- TlGeI3 [R3m, rhombohedral]: DFT-LDA volume per atom 37.6 Å3/atom
- V2Se8I [I422], +1.5% uniaxial strain along [110]: PET-MAD-S 1.6 (machine-learned potential) volume per atom 27.2 Å3/atom
- half-Heusler ZrCoBi, under uniaxial strain of -0.5% in the [001] direction: MACE-MPA-0 (machine-learned potential) volume per atom 19.9 Å3/atom
- GeTe2 [P3221]: DFT-LDA volume per atom 29.9 Å3/atom
- BaCuSeF [P4/nmm, tetragonal]: WC volume per atom 19.9 Å3/atom
- La3FeAl2O9 [P4/mmm, tetragonal], under uniaxial strain of +3% in the [001] direction: DFT (PBE) volume per atom 11.4 Å3/atom
- cupric oxide [P63mc, hexagonal]: rev-vdW-DF2 volume per atom 11.3 Å3/atom [experimental value: CuO (C2/c): volume 9.85 Å³/atom (diffraction)]
- Cd3S2Se [Cm, monoclinic], (100)-plane biaxial strain: -1.5%: DFT (PBEsol) volume per atom 25.6 Å3/atom
- HfRuN2 [P-6m2, hexagonal]: DFT (PBEsol) volume per atom 10.7 Å3/atom
- Zr2Al3C4 [P63/mmc, hexagonal], (11-20)-plane biaxial strain: -1%: SevenNet-l3i5 (machine-learned potential) volume per atom 12.0 Å3/atom
- KInSe2 [I-42d, tetragonal]: DFT (PBEsol) volume per atom 31.7 Å3/atom [experimental value: KInSe2 (C2/c): volume 31.17 Å³/atom (diffraction)]
- Mn2AlB2 MAB phase [Cmmm], no spin: DFT (PBE) volume per atom 9.0 Å3/atom [experimental value: Mn2AlB2 (Cmmm): volume 9.35 Å³/atom (diffraction)]
- B8 aluminum phosphide: GFN1-xTB (tight binding) volume per atom 17.6 Å3/atom
- In3GaSb4 [P-43m, cubic]: PW91 volume per atom 34.5 Å3/atom
- Ba3ZrTi2O9 [Cmm2, orthorhombic], P = 5 GPa: DFT (PBEsol) volume per atom 13.1 Å3/atom
- Ag3CuI4 [P-43m, cubic], (110)-plane biaxial strain: +0.8%: MACE-MPA-0 (machine-learned potential) volume per atom 34.5 Å3/atom